## orthorhombic Sb2Se3 [Pnma]
HSE results
calculated Eg: 1.41 eV
measured: band gap = 1.2 eV (orthorhombic, 0 K, approximate)

## Sc2B2Se [P-6m2, no. 187]
r²SCAN results
calculated Eg: 0.00 eV

## X2-Y2SiO5
r²SCAN results
calculated Eg: 5.46 eV
measured: optical gap = 6.69 eV (8 K)

## strontium dysprosium gold selenide SrDyAuSe3 [Pnma, no. 62]
HSE results
remark: 4f levels left out
calculated Eg: 1.99 eV

## Be3SiS5 [C2221, no. 20]
r2SCAN+rVV10 results
calculated Eg: 3.20 eV

## Zn3TeSe2 [Cc, no. 9]
HSE results
calculated Eg: 2.27 eV

## bismuth fluoride BiF3 [R-3c, no. 167]
G0W0 with spin-orbit coupling results
calculated Eg: 3.83 eV

## sodium lithium iron hydride Na3LiFeH6 [R-3c, no. 167]
HSE results
calculated Eg: 3.71 eV

## PtZn4 [I4/m]
r²SCAN results
calculated Eg: 0.00 eV

## scandium silicide Sc5Si6 [Cmmm, no. 65]
r²SCAN results
calculated Eg: 0.00 eV

## potassium copper vanadium oxide KCu2VO4 [Pmn21, no. 31]
HSE results
calculated Eg: 3.17 eV

## Co3Ge2Sb [P6/mmm, no. 191]
r²SCAN results
calculated Eg: 0.00 eV